Simulation summary

tetragonal ordered Cd₀.₈Zn₀.₂Te in I4̄, neutral point defect V_Te (next to 4 Cd), 30-atom cell by DFT-HSE06 -> computed widest gap in the density of states around EF 1.896 eV, computed energy of the lowest unoccupied state relative to the highest occupied state 1.896 eV; vs lab value: undoped Cd0.8Zn0.2Te (alloy, F-43m): band gap 1.57 eV (300 K, optical transmission cut-on)
tetragonal PtTiSr₂O₆ in I4/m, point defect Bi_Pt, 1 in 4 by DFT-r2SCAN -> computed widest gap in the density of states around EF 0.379 eV, computed energy of the lowest unoccupied state relative to the highest occupied state 0.000 eV
rock-salt SnTe in Fm-3m, Re substituting for Sn, 1 in 16 by Hartree-Fock (remark: doubtful) -> computed widest gap in the density of states around EF 5.255 eV, computed energy of the lowest unoccupied state relative to the highest occupied state 5.255 eV; vs lab value: undoped SnTe (NaCl type, Fm-3m): band gap 0.18 eV (300 K)
tetragonal BiSeO in I4/mmm, point defect F_O, 1 in 10 by DFT-HSE06 -> computed widest gap in the density of states around EF 0.959 eV, computed energy of the lowest unoccupied state relative to the highest occupied state 0.000 eV
Na2H4BO4Cl in P4/nmm, I substituting for Cl, 1 in 4 by HSE12 -> computed widest gap in the density of states around EF 6.695 eV, computed energy of the lowest unoccupied state relative to the highest occupied state 6.695 eV
hexagonal ThRaN₂ in P6₃/mmc, neutral point defect V_Ra, 32-atom cell by DFT-PBEsol (remark: doubtful: the moment doesn't fit the electron count, so bands are partly filled on this k-mesh) -> computed widest gap in the density of states around EF 0.561 eV, computed energy of the lowest unoccupied state relative to the highest occupied state 0.000 eV
wurtzite CdSe in P6₃mc by AM05+U -> computed widest gap in the density of states around EF 0.579 eV, computed energy of the lowest unoccupied state relative to the highest occupied state 0.579 eV; vs lab value: band gap 1.74 eV (300 K)
monoclinic SnPbSSe in P2₁/m by B3PW91 -> computed widest gap in the density of states around EF 1.287 eV, computed energy of the lowest unoccupied state relative to the highest occupied state 1.287 eV
hexagonal AlCoY₃S₇ in P6₃, neutral point defect V_Y, 24-atom cell by DFT-HSE06 (remark: doubtful: the moment doesn't fit the electron count, so bands are partly filled on this k-mesh) -> computed widest gap in the density of states around EF 1.673 eV, computed energy of the lowest unoccupied state relative to the highest occupied state 0.000 eV, net spin magnetization integrated over the cell 0.500 μB, largest atomic spin magnetic moment 0.174 μB
Sr3GeO in Pnma, Sb substituting for Ge, 12.5% Sb by DFT-PBEsol -> computed widest gap in the density of states around EF 0.203 eV, computed energy of the lowest unoccupied state relative to the highest occupied state 0.000 eV
orthorhombic Ni₃Ba₂NaO₆ in Fmmm, neutral point defect V_Ba (10-fold site), 24-atom cell by DFT-HSE06 (remark: doubtful) -> computed widest gap in the density of states around EF 1.844 eV
monoclinic SrP₄ in P2₁/c by vdW-DF2 -> computed widest gap in the density of states around EF 0.279 eV, computed energy of the lowest unoccupied state relative to the highest occupied state 0.279 eV
tetragonal zircon VBiO₄ in I4₁/amd by LDA+U -> computed widest gap in the density of states around EF 2.986 eV, computed energy of the lowest unoccupied state relative to the highest occupied state 2.986 eV
SiO2 in C2/m by vdW-DF2 -> computed widest gap in the density of states around EF 5.178 eV, computed energy of the lowest unoccupied state relative to the highest occupied state 5.178 eV; vs lab value: SiO2 (phase not stated): band gap 9.0 eV (300 K)
tetragonal Al₂MgO₄ in I4₁/amd, point defect Pt_Al, 1 in 8 by LAK -> computed widest gap in the density of states around EF 1.471 eV, computed energy of the lowest unoccupied state relative to the highest occupied state 1.199 eV
monoclinic ordered Ba₀.₅Sr₀.₂₅Ca₀.₂₅O in P2/m, neutral point defect V_Ba (site 1 of 2), 32-atom cell by DSH (remark: doubtful) -> computed widest gap in the density of states around EF 2.638 eV
orthorhombic VPbO₃Cl in Pnma, neutral point defect Vac_O (2-fold site), 48-atom cell by DD-RSH-CAM (remark: doubtful) -> computed widest gap in the density of states around EF 3.550 eV; vs lab value: undoped VPbO3Cl (Pnma): band gap 2.25 eV (powder, diffuse reflectance)
triclinic WLuO₄Cl in P1̄, point defect I_Cl, 1 in 4 by TM -> computed widest gap in the density of states around EF 2.656 eV, computed energy of the lowest unoccupied state relative to the highest occupied state 2.656 eV
In3AlN4 in Amm2, neutral In vacancy (site 2 of 2), 32-atom cell by DFT-HSE06 -> computed widest gap in the density of states around EF 0.861 eV, computed energy of the lowest unoccupied state relative to the highest occupied state 0.861 eV, net spin magnetization integrated over the cell 3 μB, largest atomic spin magnetic moment 0.684 μB
Na2SnF6 in P-31m by DFT-PBEsol -> computed widest gap in the density of states around EF 5.203 eV, computed energy of the lowest unoccupied state relative to the highest occupied state 5.203 eV
trigonal ordered Sn₆Ge₀.₅Si₀.₅O₈ in P3m1, neutral point defect Liᵢ, 30-atom cell by DFT (LDA) -> computed widest gap in the density of states around EF 1.568 eV, computed energy of the lowest unoccupied state relative to the highest occupied state 0.000 eV
monoclinic TaMg₂N₃ in C2/m, point defect Mo_Ta, 1 in 6 by PBEsol+SOC (remark: doubtful: the moment doesn't fit the electron count, so bands are partly filled on this k-mesh) -> computed widest gap in the density of states around EF 1.027 eV, computed energy of the lowest unoccupied state relative to the highest occupied state 0.000 eV
SiC in P3m1, S substituting for C (site 2 of 5), 1 in 20 by DFT-HSE06 (remark: doubtful: the cell, or its vacuum, may be too small for this result) -> computed widest gap in the density of states around EF 0.845 eV, computed energy of the lowest unoccupied state relative to the highest occupied state 0.845 eV; vs lab value: undoped SiC (hexagonal, P63mc): band gap 3.0 eV (293 K)
MgAl2Se4 in I-4, neutral Al vacancy (site 1 of 2), 35-atom cell by DFT-HSE06 -> computed widest gap in the density of states around EF 1.262 eV, computed energy of the lowest unoccupied state relative to the highest occupied state 0.933 eV, net spin magnetization integrated over the cell 1 μB, largest atomic spin magnetic moment 0.279 μB
ZnWO4 in P2/c by PBEsol0 -> computed widest gap in the density of states around EF 5.217 eV, computed energy of the lowest unoccupied state relative to the highest occupied state 5.217 eV
MgSb4Te7 in P-3m1, neutral Mg vacancy, 48-atom cell by r2SCANh -> computed widest gap in the density of states around EF 0.383 eV
spinel Sc₂MgSe₄, neutral point defect Seᵢ, 28-atom cell by DFT-HSE06 -> computed widest gap in the density of states around EF 1.756 eV, computed energy of the lowest unoccupied state relative to the highest occupied state 1.756 eV; vs lab value: undoped Sc2MgSe4 (Fd-3m): band gap 2.3 eV (powder, optical absorption)
monoclinic BeCs₂O₂ in C2/m, neutral point defect Hᵢ, 30-atom cell by DFT-PBEsol -> computed widest gap in the density of states around EF 2.366 eV, computed energy of the lowest unoccupied state relative to the highest occupied state 0.000 eV
LiScTl2F6 in Fm-3m by DFT-HSE06 -> computed widest gap in the density of states around EF 5.518 eV, computed energy of the lowest unoccupied state relative to the highest occupied state 5.518 eV
orthorhombic GaIn₅P₅As in Pmm2 by DFT-PBEsol -> computed widest gap in the density of states around EF 0.437 eV, computed energy of the lowest unoccupied state relative to the highest occupied state 0.437 eV
MgSiO₃ ilmenite, point defect As_Mg, 1 in 8 by r2SCAN+rVV10 -> computed widest gap in the density of states around EF 3.503 eV, computed energy of the lowest unoccupied state relative to the highest occupied state 0.000 eV; vs lab value: undoped MgSiO3 (enstatite, Pbca): band gap 8.8 eV (300 K, normal-incidence specular reflectance)
trigonal TiZnF₆ in P3̄1c by PBE0 -> computed widest gap in the density of states around EF 7.558 eV, computed energy of the lowest unoccupied state relative to the highest occupied state 7.558 eV